Calculations on Mg4MnS5 in C2/m with r2SCAN yield a G-modulus of 55.0 GPa, a modulus of elasticity of 135 GPa, a Poisson ratio (ν) of 0.22, a density of 2.95 g cm⁻³, a bulk modulus under hydrostatic loading of 80.7 GPa and a universal anisotropy index (5G_V/G_R + K_V/K_R − 6) of 0.01.
With r2SCAN, we obtain for MgNbNi2Sn2 in R3m a G-modulus of 55.3 GPa, a modulus of elasticity of 143 GPa, a Poisson ratio (ν) of 0.29, a density of 7.21 g cm⁻³, a bulk modulus under hydrostatic loading of 114 GPa and a universal anisotropy index (5G_V/G_R + K_V/K_R − 6) of 0.11.
With r2SCAN, we obtain for Zr2MnZn in P4/mmm a G-modulus of 40.7 GPa, a modulus of elasticity of 107 GPa, a Poisson ratio (ν) of 0.31, a density of 6.75 g cm⁻³, a bulk modulus under hydrostatic loading of 92.4 GPa and a universal anisotropy index (5G_V/G_R + K_V/K_R − 6) of 1.4.
With r2SCAN, we obtain for strontium lithium aluminum nitride in P-1 a G-modulus of 98.6 GPa, a modulus of elasticity of 239 GPa, a Poisson ratio (ν) of 0.21, a density of 3.72 g cm⁻³, a bulk modulus under hydrostatic loading of 139 GPa and a universal anisotropy index (5G_V/G_R + K_V/K_R − 6) of 0.08. Measurements on LiSrAl3N4 (P-1) find a density of 3.67 g/cm³ (Eu2+-activated phosphor).
Calculations on benitoite-type KMgP3O9 with r2SCAN yield a G-modulus of 39.7 GPa, a modulus of elasticity of 98.6 GPa, a Poisson ratio (ν) of 0.24, a density of 2.67 g cm⁻³, a bulk modulus under hydrostatic loading of 63.7 GPa and a universal anisotropy index (5G_V/G_R + K_V/K_R − 6) of 0.08.
Calculations on MgNiAl in Imma with r2SCAN yield a G-modulus of 74.2 GPa, a modulus of elasticity of 181 GPa, a Poisson ratio (ν) of 0.22, a density of 4.16 g cm⁻³, a bulk modulus under hydrostatic loading of 108 GPa and a universal anisotropy index (5G_V/G_R + K_V/K_R − 6) of 0.18.
With r2SCAN+rVV10, we obtain for Sr3Ir in Cmcm a G-modulus of 13.3 GPa, a modulus of elasticity of 33.7 GPa, a Poisson ratio (ν) of 0.26, a density of 5.28 g cm⁻³, a bulk modulus under hydrostatic loading of 21.9 GPa and a universal anisotropy index (5G_V/G_R + K_V/K_R − 6) of 0.66.
Calculations on SrCaCu4 in Immm with r2SCAN yield a G-modulus of 24.6 GPa, a modulus of elasticity of 64.3 GPa, a Poisson ratio (ν) of 0.31, a density of 5.11 g cm⁻³, a bulk modulus under hydrostatic loading of 52.6 GPa and a universal anisotropy index (5G_V/G_R + K_V/K_R − 6) of 0.27.
Calculations on tetragonal MnFeAs in P4/nmm with r2SCAN yield a G-modulus of 52.0 GPa, a modulus of elasticity of 132 GPa, a Poisson ratio (ν) of 0.27, a density of 7.03 g cm⁻³, a bulk modulus under hydrostatic loading of 96.3 GPa and a universal anisotropy index (5G_V/G_R + K_V/K_R − 6) of 0.49.
With r2SCAN, we obtain for V11FeB8 in P2/m a G-modulus of 213 GPa, a modulus of elasticity of 504 GPa, a Poisson ratio (ν) of 0.18, a density of 6.03 g cm⁻³, a bulk modulus under hydrostatic loading of 265 GPa and a universal anisotropy index (5G_V/G_R + K_V/K_R − 6) of 0.08.
With r2SCAN, we obtain for Ba2Cu(PO4)2 in C2/m a G-modulus of 26.9 GPa, a modulus of elasticity of 71.4 GPa, a Poisson ratio (ν) of 0.32, a density of 4.21 g cm⁻³, a bulk modulus under hydrostatic loading of 65.7 GPa and a universal anisotropy index (5G_V/G_R + K_V/K_R − 6) of 1.6.
Calculations on Li2PbO3 in C2/c with r2SCAN yield a G-modulus of 42.3 GPa, a modulus of elasticity of 109 GPa, a Poisson ratio (ν) of 0.28, a density of 6.88 g cm⁻³, a bulk modulus under hydrostatic loading of 82.6 GPa and a universal anisotropy index (5G_V/G_R + K_V/K_R − 6) of 2.8.
Calculations on Ca2CuGe3 in Fmmm with r2SCAN yield a G-modulus of 46.9 GPa, a modulus of elasticity of 113 GPa, a Poisson ratio (ν) of 0.20, a density of 4.67 g cm⁻³, a bulk modulus under hydrostatic loading of 59.9 GPa and a universal anisotropy index (5G_V/G_R + K_V/K_R − 6) of 0.77.
With r2SCAN, we obtain for Pd5AuTe in P4/mmm a G-modulus of 39.2 GPa, a modulus of elasticity of 108 GPa, a Poisson ratio (ν) of 0.38, a density of 11.8 g cm⁻³, a bulk modulus under hydrostatic loading of 148 GPa and a universal anisotropy index (5G_V/G_R + K_V/K_R − 6) of 0.94.
With r2SCAN, we obtain for VCoB in P-62m a G-modulus of 190 GPa, a modulus of elasticity of 463 GPa, a Poisson ratio (ν) of 0.22, a density of 7.07 g cm⁻³, a bulk modulus under hydrostatic loading of 276 GPa and a universal anisotropy index (5G_V/G_R + K_V/K_R − 6) of 0.36.
Calculations on Ba2CaLaS4 in P2/m with r2SCAN+rVV10 yield a G-modulus of 34.1 GPa, a modulus of elasticity of 85.9 GPa, a Poisson ratio (ν) of 0.26, a density of 4.34 g cm⁻³, a bulk modulus under hydrostatic loading of 59.4 GPa and a universal anisotropy index (5G_V/G_R + K_V/K_R − 6) of 1.1.
With r2SCAN, we obtain for Yb2Au2Pb in P4/mbm a G-modulus of 26.3 GPa, a modulus of elasticity of 69.7 GPa, a Poisson ratio (ν) of 0.32, a density of 13 g cm⁻³, a bulk modulus under hydrostatic loading of 65.9 GPa and a universal anisotropy index (5G_V/G_R + K_V/K_R − 6) of 0.35.
Calculations on YAu2In in P63/mmc with r2SCAN yield a G-modulus of 38.7 GPa, a modulus of elasticity of 103 GPa, a Poisson ratio (ν) of 0.33, a density of 11.4 g cm⁻³, a bulk modulus under hydrostatic loading of 103 GPa and a universal anisotropy index (5G_V/G_R + K_V/K_R − 6) of 0.12.
Calculations on Ba5Ru2O10 in P63/mmc with r2SCAN yield a G-modulus of 36.7 GPa, a modulus of elasticity of 96.7 GPa, a Poisson ratio (ν) of 0.32, a density of 6.31 g cm⁻³, a bulk modulus under hydrostatic loading of 83.9 GPa and a universal anisotropy index (5G_V/G_R + K_V/K_R − 6) of 0.71.
With r2SCAN, we obtain for Ba8Pt3Au2 in C2/m a G-modulus of 7.7 GPa, a modulus of elasticity of 20.6 GPa, a Poisson ratio (ν) of 0.34, a density of 6.19 g cm⁻³, a bulk modulus under hydrostatic loading of 21.9 GPa and a universal anisotropy index (5G_V/G_R + K_V/K_R − 6) of 0.82.
Calculations on La4MgAgZn2 in R-3m with r2SCAN yield a G-modulus of 19.1 GPa, a modulus of elasticity of 50.2 GPa, a Poisson ratio (ν) of 0.32, a density of 6.09 g cm⁻³, a bulk modulus under hydrostatic loading of 46.1 GPa and a universal anisotropy index (5G_V/G_R + K_V/K_R − 6) of 1.5.
Calculations on PrCoIn5 in P4/mmm with r2SCAN yield a G-modulus of 40.8 GPa, a modulus of elasticity of 102 GPa, a Poisson ratio (ν) of 0.25, a density of 8.01 g cm⁻³, a bulk modulus under hydrostatic loading of 68.0 GPa and a universal anisotropy index (5G_V/G_R + K_V/K_R − 6) of 0.09.
Calculations on Y6ZnGe2S14 in P3 with r2SCAN yield a G-modulus of 29.3 GPa, a modulus of elasticity of 76.2 GPa, a Poisson ratio (ν) of 0.30, a density of 4.07 g cm⁻³, a bulk modulus under hydrostatic loading of 61.2 GPa and a universal anisotropy index (5G_V/G_R + K_V/K_R − 6) of 1.8.
Calculations on C16H26N2O7 in P1 with r2SCAN+rVV10 yield a G-modulus of 7.8 GPa, a modulus of elasticity of 20.1 GPa, a Poisson ratio (ν) of 0.29, a density of 1.43 g cm⁻³, a bulk modulus under hydrostatic loading of 15.0 GPa and a universal anisotropy index (5G_V/G_R + K_V/K_R − 6) of 2.2.
Calculations on strontium metagermanate in C2/c with r2SCAN yield a G-modulus of 36.3 GPa, a modulus of elasticity of 95.2 GPa, a Poisson ratio (ν) of 0.31, a density of 4.59 g cm⁻³, a bulk modulus under hydrostatic loading of 82.4 GPa and a universal anisotropy index (5G_V/G_R + K_V/K_R − 6) of 1.3. In experiments on SrGeO3 (Pm-3m), the bulk modulus is 203 GPa (powder, synchrotron X-ray diffraction at 22-55 GPa). In experiments on SrGeO3 (triclinic, P-1), the density is 4.47 g/cm³ (direct density measurement).
Calculations on Nb3Si in I-4 with r2SCAN yield a G-modulus of 67.6 GPa, a modulus of elasticity of 181 GPa, a Poisson ratio (ν) of 0.34, a density of 7.47 g cm⁻³, a bulk modulus under hydrostatic loading of 185 GPa and a universal anisotropy index (5G_V/G_R + K_V/K_R − 6) of 0.67. In the lab, Nb3Si (hexagonal) shows a density of 7.8 g/cm³.
Calculations on MgGa2Se2S2 in R-3m with r2SCAN+rVV10 yield a G-modulus of 22.2 GPa, a modulus of elasticity of 55.8 GPa, a Poisson ratio (ν) of 0.26, a density of 4.07 g cm⁻³, a bulk modulus under hydrostatic loading of 35.1 GPa and a universal anisotropy index (5G_V/G_R + K_V/K_R − 6) of 1.6.
Calculations on silver manganese phosphate in P-1 with r2SCAN+U yield a G-modulus of 28.0 GPa, a modulus of elasticity of 75.9 GPa, a Poisson ratio (ν) of 0.35, a density of 4.97 g cm⁻³, a bulk modulus under hydrostatic loading of 71.7 GPa and a universal anisotropy index (5G_V/G_R + K_V/K_R − 6) of 1.6.
With r2SCAN+rVV10, we obtain for ScSiTe3 in P-31m a G-modulus of 17.2 GPa, a modulus of elasticity of 42.3 GPa, a Poisson ratio (ν) of 0.23, a density of 4.95 g cm⁻³, a bulk modulus under hydrostatic loading of 22.6 GPa and a universal anisotropy index (5G_V/G_R + K_V/K_R − 6) of 2.4.
With r2SCAN, we obtain for Na2MgPb in P63/mmc a G-modulus of 18.7 GPa, a modulus of elasticity of 44.2 GPa, a Poisson ratio (ν) of 0.18, a density of 4.05 g cm⁻³, a bulk modulus under hydrostatic loading of 22.1 GPa and a universal anisotropy index (5G_V/G_R + K_V/K_R − 6) of 0.53.
With r2SCAN+rVV10, we obtain for (C2H6OS)(CHBr3) in Cc a G-modulus of 4.3 GPa, a modulus of elasticity of 11.2 GPa, a Poisson ratio (ν) of 0.31, a density of 2.57 g cm⁻³, a bulk modulus under hydrostatic loading of 9.3 GPa and a universal anisotropy index (5G_V/G_R + K_V/K_R − 6) of 2.8.
Calculations on BaTiIrO6 in P312 with r2SCAN yield a G-modulus of 37.1 GPa, a modulus of elasticity of 98.8 GPa, a Poisson ratio (ν) of 0.33, a density of 5.85 g cm⁻³, a bulk modulus under hydrostatic loading of 92.7 GPa and a universal anisotropy index (5G_V/G_R + K_V/K_R − 6) of 1.3.